Simulation summary

When TaNb₃AsP₃ in Cm ((001) in-plane biaxial strain of -4.5%) is calculated with DFT-r2SCAN, the computed electronic band gap is 0.00 eV.
When nickel(II) telluride (NiTe) in I4/m is calculated with r2SCAN+SOC, the computed electronic band gap is 0.00 eV.
When CAl4Br6O in R3m is calculated with rVV10, the formation energy per atom is -0.90 eV atom⁻¹.
We ran DFT-PBEsol on La5Ga4 in C2/m and found that its minimum optical phonon frequency ω_min at the Γ point (imaginary modes negative) is -36.07 cm⁻¹.
When AuCl3 in P21/c (+0.75% biaxial strain in the (001) plane) is calculated with PET-MAD-S 1.6+D3(BJ) (machine-learned potential), the strain energy Es is 0.146 meV atom⁻¹ and the half-trace of the in-plane stress tensor (compression negative) is 0.116 GPa.
When Zr2InGe in P4/mmm is calculated with DFT-PBEsol, the mean atomic volume is 19.8 Å^3/atom.
When CdMoF₆ in R-3 is calculated with DFT-PBEsol, the lattice parameter along the a axis is 5.387 Å, the cell length c is 14.71 Å, the density ρ is 4.345 g cm⁻³ and the ⟨dNN⟩ is 1.988 Å.
When Ba₃RuFe₂Se₉ in P-3m1 is calculated with OFR2, the N(E) within ~0.4 eV of EF is 0.833 states/eV per atom, the spin polarization around the Fermi energy is -26.76 % and the maximum local spin moment is 2.897 Bohr magnetons.
We ran DFT-PBEsol on Cs2KInF4 in Cm and found that its bulk modulus B0 is 18 GPa.
When Sr₂NiPd in P6₃/mmc is calculated with DFT-r2SCAN, the N(E) within ~0.2 eV of EF is 0.562 states/eV per atom, the spin polarization around the Fermi energy is -6.24 %, the Hill shear modulus is 11.13 GPa, the polycrystalline Young's modulus (Hill) is 29.36 GPa, the elastic stiffness c11 is 70.60 GPa and the elastic stiffness c12 is 29.70 GPa.
When NbMnRuGa in F-43m ((001) in-plane biaxial strain of -4.5%) is calculated with MACE-MPA-0 (machine-learned potential), the strain energy Es is 48.48 meV atom⁻¹ and the half-trace of the in-plane stress tensor (compression negative) is -8.970 GPa.
When W2MoSiC4 in P3m1 (-2% biaxial strain in the (0001) plane) is calculated with DFT-r2SCAN, the mean atomic volume is 11.8 Å^3/atom.
We ran DFT-PBEsol on CdPo in F-43m and found that its formation energy per atom is -0.18 eV atom⁻¹.
When Mo₆C₅ in C2/m (with the lattice vectors of Nb₆C₅) is calculated with HISS+SOC, the computed electronic band gap is 0.00 eV.
When C₁₄H₁₄I₆Sn in Cc is calculated with DFT-r2SCAN (remark: doubtful), the hole effective mass mh* harmonically averaged over directions is 1.072 m₀.
When C8H7BrS2 in P-1 is calculated with DFT (LDA), the me* is 3.29 m₀.
When Tl₂MnSnTe₄ in I-42m ((001) in-plane biaxial strain of +2%) is calculated with DFT-PBEsol, the net magnetization is 0.00 μB/atom.
When Mn₂B₂Al MAB phase in Cmmm is calculated with PET-OMat-S (machine-learned potential), the mean atomic volume is 9.0 Å^3/atom. Experimentally, Mn2B2Al (Cmmm) has a volume of 9.35 Å³/atom (diffraction).
We ran DFT-PBEsol on MnRh₂Pt₆ in C2/m (remark: not the ground state) and found that its mean bond length between the Pt site and its 12 nearest neighbours is 2.743 Å.
When Ga₂TaSbO₈ in Cmmm (external pressure of 12 GPa) is calculated with DFT-HSE06, the computed smallest valence-to-conduction band gap at the same k-point is 3.808 eV.
We ran r2SCAN+D3(BJ) on AuCoCl₃ in Cmc2₁ (with the lattice vectors of AgCoCl₃) and found that its net magnetization is 0.60 μB/atom.
We ran DFT-HSE06 on La₄SbP₂Te in P2/m and found that its formation energy per atom is -1.78 eV atom⁻¹.
When NbV₅ in Cmmm is calculated with PET-OMAD-S (machine-learned potential), the minimum optical phonon frequency ω_min at the Γ point (imaginary modes negative) is 123.8 cm⁻¹.
When digallium pentatelluride (Ga₂Te₅) in I4/m (uniaxially strained by +3% along [100]) is calculated with MS-PBEl, the computed electronic band gap is 1.19 eV. When Ga2Te5 (I4/m) is measured, the smallest direct gap is 1.36 eV (film, optical absorption corrected for scattering).